First-principles data

Task: estimate the r2SCAN+rVV10 result for Ir(111) with a quarter monolayer of O (remark: the added element's arrangement is assumed).
Answer: work function 5.7 eV

Task: estimate the GGA-PBEsol result for a (100) slab of Co (cobalt) (Fm3̄m) (surface relaxed with 1×1 periodicity, 15.6 Å slab terminated at a 1.73 Å interplanar gap).
Answer: work function 4.8 eV
As measured, Co (fcc, Fm-3m) has a work function of 5 eV.

Task: estimate the r2SCAN+rVV10//rev-vdW-DF2 result for a (001) slab of Pt₂Si (diplatinum silicide) (I4/mmm) (outer planes as cut: Si/Pt2/Si/Pt2 at depths of 0.0/1.5/3.0/4.5 Å, axes: 4.0 × 4.0 × 6.0 Å) (remark: not checked against measurements).
Answer: work function 5.0 eV
Experimentally, Pt2Si (I4/mmm) has a work function of 5.6 eV (approximate mid-value of reported values).

Task: estimate the RPBE result for one layer of pseudomorphic Au on W(110) (remark: the added element's arrangement is assumed).
Answer: work function 4.7 eV

Q: What does r2SCAN on r2SCAN+rVV10 geometries give for clean Ni(111)?
A: The work function is 4.9 eV.

Q: What does r2SCAN+rVV10//rev-vdW-DF2 give for the (001) surface of ZrSi2 (Cmcm) (axes: 3.7 × 14.8 × 3.7 Å) (remark: not checked against measurements)?
A: The work function is 4.4 eV.
When ZrSi2 (Cmcm) is measured, the work function is 3.95 eV.

Q: What does RPBE give for Co/Al(111) surface alloy with 0.25 ML Co in the top layer (remark: the clean slab's structure differs between functionals; the added element's arrangement is assumed)?
A: The work function is 3.9 eV.

Task: estimate the RPBE result for Cu(100) with a 0.25 ML carbon adlayer (remark: the added element's arrangement is assumed).
Answer: work function 4.7 eV

Task: estimate the r2SCAN+rVV10//rev-vdW-DF2 result for the (10-12) surface of NbSi2 (P6422) (outer planes as cut: Nb/Nb/Si/Si at depths of 0.0/0.4/0.5/0.8 Å) (remark: not checked against measurements).
Answer: work function 3.8 eV
In the lab, NbSi2 (P6222) shows a work function of 4.34 eV.

Q: What does RPBE//rev-vdW-DF2 give for a (201) slab of PtSi (platinum silicide) (Pnma) (outer planes as cut: Pt/Si/Si/Pt at depths of 0.0/0.3/0.6/0.9 Å, axes: 5.7 × 3.6 × 6.0 Å) (remark: not checked against measurements)?
A: The work function is 4.8 eV.
Experiment gives PtSi (Pnma) a work function of 5.4 eV (approximate mid-value of reported values).

Task: estimate the rev-vdW-DF2 result for a (101̄1) slab of WAl₅ intermetallic (P6₃22) (outer planes as cut: W/Al/Al/Al at depths of 0.0/0.3/0.6/1.0 Å) (remark: not checked against measurements).
Answer: work function 4.3 eV

Q: What does GGA-PBEsol give for the (5 -1 1) surface of RuAl (Pm-3m) (unreconstructed, vicinal to Al-ended (100), second lowest-energy edge termination in PBEsol at midway chemical potentials, whose least coordinated atom is Al with 4 neighbours, with 1 more Al atom per period than the crystal and its terraces would have) (remark: not checked against measurements)?
A: The work function is 3.7 eV.

Task: estimate the RPBE result for bare TiC(100).
Answer: work function 4.3 eV

Q: What does RPBE//rev-vdW-DF2 give for a (100) slab of Mo₃Al intermetallic (Pm3̄n) (outer planes as cut: Mo/AlMo2/Mo/AlMo2 at depths of 0.0/1.2/2.5/3.7 Å) (remark: not checked against measurements)?
A: The work function is 3.9 eV.

Task: estimate the RPBE//rev-vdW-DF2 result for a (301) slab of CuAl₂ (copper dialuminide) (I4/mcm) (outer planes as cut: Cu/Al/Al/Cu at depths of 0.0/0.4/0.5/0.9 Å, axes: 6.0 × 6.0 × 4.9 Å) (remark: not checked against measurements).
Answer: work function 4.0 eV

Q: What does optB88-vdW//rev-vdW-DF2 give for a (100) slab of HfSi (hafnium monosilicide) (Pnma) (outer planes as cut: Hf/Si/Si/Hf at depths of 0.0/0.9/1.5/2.4 Å, axes: 6.9 × 3.8 × 5.2 Å) (remark: not checked against measurements)?
A: The work function is 3.3 eV.

Q: What does GGA-PBEsol give for a (110) slab of Nb (niobium metal) (Im3̄m) (unreconstructed surface) (remark: not checked against measurements)?
A: The work function is 4.6 eV.
In the lab, it shows a work function of 4.63 eV ((110) face).

Q: What does RPBE on rescaled PBEsol geometries give for a (430) slab of NiAl (nickel monoaluminide) (Pm3̄m) (unreconstructed, vicinal to (110), second most stable step-edge termination (PBEsol, mid-range chemical potentials), lowest-coordinated atom 8-fold Ni, deficit of 0.5 Al atoms per period relative to bulk plus terraces) (remark: not checked against measurements)?
A: The work function is 4.5 eV.
Experimentally, NiAl (CsCl structure (B2), Pm-3m) has a work function of 4.81 eV ((110) face, photoemission low-energy cutoff).

Task: estimate the r2SCAN+rVV10//rev-vdW-DF2 result for the (110) surface of IrSi (Pnma) (outer planes as cut: Si/Si/Ir2/Si at depths of 0.0/0.4/0.9/1.4 Å, axes: 5.6 × 3.3 × 6.3 Å) (remark: not checked against measurements).
Answer: work function 4.8 eV
In experiments on IrSi (Pnma), the work function is 5.08 eV (photoemission in UHV).

Task: estimate the RPBE on rescaled PBEsol geometries result for a (223) slab of NiSi₂ (nickel disilicide) (fluorite structure, unreconstructed, terrace ending in a whole Si-Ni-Si layer, vicinal to (111), lowest-energy edge termination in PBEsol at midway chemical potentials, whose least coordinated atom is Si with 5 neighbours, stoichiometric) (remark: not checked against measurements).
Answer: work function 4.6 eV

Task: estimate the optB88-vdW//rev-vdW-DF2 result for a (111) slab of IrAl intermetallic (Pm3̄m) (outer planes as cut: Ir/Al/Ir/Al at depths of 0.0/0.9/1.7/2.6 Å) (remark: not checked against measurements).
Answer: work function 5.1 eV

Q: What does r2SCAN+rVV10//rev-vdW-DF2 give for a (103) slab of ZrAl₃ (zirconium trialuminide) (I4/mmm) (outer planes as cut: Al/Al/Al/Zr at depths of 0.0/0.4/0.8/1.2 Å, axes: 4.0 × 4.0 × 17.3 Å) (remark: not checked against measurements)?
A: The work function is 4.4 eV.
Measurements on ZrAl3 (phase not stated) find a work function of 3.31 eV (1400 K, approximate).

Q: What does RPBE//rev-vdW-DF2 give for a (210) slab of PtAl₂ (platinum dialuminide) (Fm3̄m) (outer planes as cut: Al2/Pt/Al2/Pt at depths of 0.0/0.7/1.3/2.0 Å) (remark: not checked against measurements)?
A: The work function is 4.2 eV.

Task: estimate the RPBE//rev-vdW-DF2 result for a (111) slab of CuAl intermetallic (C2/m) (outer planes as cut: Cu/Al/Al/Cu2 at depths of 0.0/0.7/0.8/1.1 Å, axes: 12.1 × 4.1 × 6.9 Å) (remark: not checked against measurements).
Answer: work function 4.3 eV